compound; symmetry; case; theory; result; lab value
silica; #141; -; SCAN; calculated minimum vertical band gap 7.670 eV; SiO2 (P42/mnm): optical gap = 8.75 eV (single crystal, 290 K, optical absorption threshold)
FeCo2Ni; P-6m2; -; EAM (force field); volume per atom 11.2 Å³ per atom; -
Ta5As4; #87; -; AM05; volume per atom 18.1 Å³ per atom; volume = 18.29 Å³/atom (diffraction)
InAlBi2; R-3m; -3% uniaxial strain along [0001]; PET-OMAD-S (machine-learned potential); volume per atom 27.6 Å³ per atom; -